DFT results

Formula  Symmetry  Case  Functional  Remark  Result  experimental value
Sc3GaO  Pmmm  -  MACE-MPA-0 (machine-learned potential)  -  lowest q = 0 optical phonon frequency ν_opt (minus sign if imaginary) 106.7 cm-1  -
FePdPt2Ni4  P-4m2  -  PET-OMat-S (machine-learned potential)  -  lowest q = 0 optical phonon frequency ν_opt (minus sign if imaginary) 57.44 cm-1  -
Fe4Pt5Ni  P4/mmm  at 1.5 GPa  PBEsol+DMFT  -  largest long-lived d-shell local moment in the paramagnetic state 2.648 μ_B; largest instantaneous d-shell magnetic moment 2.860 μ_B  -
InGa4Al2As7  R3m  -  SevenNet-0 (machine-learned potential)  -  volume 24.5 Å^3/atom  -
WCrIr6  P4/mmm  -  PBEsol  -  D(E) averaged from about 0.2 eV below to about 0.2 eV above EF 0.629 states/eV per atom; electron spin polarization in an energy window around EF 46.63 %; largest atomic spin magnetic moment 2.012 μ_B  -
Ba2NiZn3Si2  P3m1  -  PBEsol  -  D(E) averaged from about 0.2 eV below to about 0.2 eV above EF 0.493 states/eV per atom; Hill-averaged shear modulus GH 24.71 GPa; VRH Young's modulus 64.43 GPa; C11 111.0 GPa; C12 54.47 GPa; C13 29.98 GPa  -
Ir2HgGa  P42/mmc  -  PBEsol  -  D(E) averaged from about 0.4 eV below to about 0.4 eV above EF 0.479 states/eV per atom  -
HfTiNbSn  P4mm  -  HISS  -  calculated E_gap 0.00 eV  -
Hf2Pt2Co2ZnGa  P-4m2  -  TM  -  D(E) averaged from about 0.2 eV below to about 0.2 eV above EF 0.267 states/eV per atom; electron spin polarization in an energy window around EF 83.40 %; largest atomic spin magnetic moment 1.374 μ_B  -
Ti3Pt12Cu  P4/mmm  -  HSE06  -  D(E) averaged from about 0.4 eV below to about 0.4 eV above EF 0.453 states/eV per atom  -
Ni6CoSi7  P4/mmm  -  PBEsol  -  compression modulus 196 GPa  -
TiMn2Ga5  I4/mmm  -  r2SCAN  -  D(E) averaged from about 0.2 eV below to about 0.2 eV above EF 0.333 states/eV per atom; electron spin polarization in an energy window around EF -24.92 %; largest atomic spin magnetic moment 3.209 μ_B  -
bcc Fe  Im-3m  -  LDA  -  volume 10.5 Å^3/atom  volume 11.78 Å³/atom (298 K, diffraction)
Cu6In2BiSb  P-6m2  -  r2SCAN  -  reflectance at 589 nm 75.71 %; k at 589 nm 4.712; real part of the complex refractive index at 193 nm 0.782; k at 193 nm 2.116  -
B4Al3Sb4As3  Imm2  -  HSE06  -  D(E) averaged from about 0.4 eV below to about 0.4 eV above EF 0.043 states/eV per atom  -
Mg2ScTaO6  R3  -  PBEsol  -  volume 11.0 Å^3/atom  -
Rb2MnFeC6N6  Fm-3m  on the lattice of Cs2MnFeC6N6  mBEEF  doubtful: a control may not isolate what it is meant to, or may not be quite as described  calculated E_gap 1.94 eV  -
Ti3Cu4  I4/mmm  +1.5% uniaxial strain along [110]  PET-OMat-S (machine-learned potential)  -  energy relative to the unstrained structure 1.818 meV per atom; uniaxial stress (+ tensile, − compressive) 2.842 GPa  -
rhombohedral CaUO4  -  -  r2SCAN  -  volume 12.7 Å^3/atom  -
MgZnSe2  R3m  -  SevenNet-0 (machine-learned potential)  -  C44 15.88 GPa; ν_VRH 0.333; speed of sound (longitudinal, polycrystalline) 4.327 km s⁻¹; S-wave velocity of the polycrystalline material 2.163 km s⁻¹; elastic Debye temperature θD 246.2 K  -
AgBiTe2  P4/mmm  -  PET-OMAD-S (machine-learned potential)  -  volume 28.5 Å^3/atom  AgBiTe2 (P-3m1): volume 29.89 Å³/atom (diffraction)
K2SrPbSn2O7  P3  -  LDA  -  hole effective mass (harmonic mean over directions) 4.394 m_e  -
CaPbTl2Se2Br2  R3m  -  PBE0  -  calculated minimum direct band gap 2.516 eV  -
Pd3Au8  C2/m  -  LAK  doubtful: it includes the strain energy of another functional's geometry  E_form -0.06 eV per atom  -
FePtB2  Amm2  -  AM05  -  magnetization M 0.28 μB per atom  -
CsMg2Zn2Bi3  R-3m  -  PBEsol  -  E_form -0.18 eV per atom  -
HfIr6Sn  Cmmm  Cmmm order  PET-MAD-S 1.6 (machine-learned potential)  -  Hill-averaged shear modulus GH 146.4 GPa; VRH Young's modulus 368.4 GPa; highest Γ-point phonon frequency of the simulation cell 200.8 cm-1; ΔE vs. P4/mmm order 6.073 meV per atom; ν_VRH 0.258; speed of sound (longitudinal, polycrystalline) 4.791 km s⁻¹  -
TiNi2Sb  Fm-3m  on the lattice of ZrNi2Sb  PBEsol  -  calculated E_gap 0.00 eV  -
NbV5  P-3m1  -  PET-OMat-S (machine-learned potential)  -  E_form 0.04 eV per atom  -
kesterite-type Cu2ZnGeTe4  -  at 3 GPa  PET-OMAD-S (machine-learned potential)  -  volume 25.5 Å^3/atom  -
CaYPd2Sn2  P-3m1  -  rev-vdW-DF2  -  E_form -0.75 eV per atom  -
Mo4AlGeC2  P-6m2  +2.4% biaxial strain in the (10-10) plane  r²SCAN+rVV10  -  D(E) averaged from about 0.2 eV below to about 0.2 eV above EF 0.565 states/eV per atom; energy relative to the unstrained structure 17.98 meV per atom; average in-plane stress (tensile positive) 8.684 GPa  -